MnGa2S3O (P1) | mBJ | net magnetization: 0.7 Bohr magnetons per atom
tetragonal perovskite monostrontium ruthenate (I4/mcm), (110) in-plane biaxial strain of +1% | DFT-PBEsol | net magnetization: 0.3 Bohr magnetons per atom [expt.: unstrained SrRuO3 (orthorhombic perovskite, Pnma): saturation moment per atom 0.32 μB (single crystal, magnetization)]
La2Cr2O3S2 (I4/mmm) | WC (remark: not the ground state) | net magnetization: 0.9 Bohr magnetons per atom
ZrV2O4 (Imma), lattice parameters set to TiV2O4 values | DFT-r2SCAN | net magnetization: 0.0 Bohr magnetons per atom